DFT results

[r2SCAN+rVV10] Au1 Ba7 O2 Sb2 [I4/mmm, no. 139]: volume per atom = 33.6 Å³/atom
[r²SCAN] La2MgPdO6 [R-3]: volume per atom = 12.2 Å³/atom
[r²SCAN] Cs1 H2 Pd1 [Cmcm, no. 63]: volume per atom = 22.3 Å³/atom
[r²SCAN] Zr4SnS8 [R-3m]: volume per atom = 24.2 Å³/atom
[r2SCAN+rVV10] C14H12F2N2O3 [P-1, no. 2]: volume per atom = 9.6 Å³/atom
[r2SCAN+rVV10] Ag3 Cs1 Se5 Tb2 [Cmcm, no. 63]: volume per atom = 26.0 Å³/atom [observed: volume = 26.14 Å³/atom (diffraction)]
[r²SCAN] Cr1 Fe2 Ir3 [Cmmm, no. 65]: volume per atom = 13.4 Å³/atom
[r²SCAN] Mo1 V6 W5 [Immm, no. 71]: volume per atom = 14.4 Å³/atom
[r²SCAN] Li14Cr2N8H [P-3]: volume per atom = 9.5 Å³/atom
[r²SCAN] Ba1 In4 La3 [Pmma, no. 51]: volume per atom = 32.3 Å³/atom
[r²SCAN] BaMg9In2 [I41/amd]: volume per atom = 25.4 Å³/atom
[r2SCAN+rVV10] Rb2 S5 Ti1 Zr1 [Cmc2_1, no. 36]: volume per atom = 27.6 Å³/atom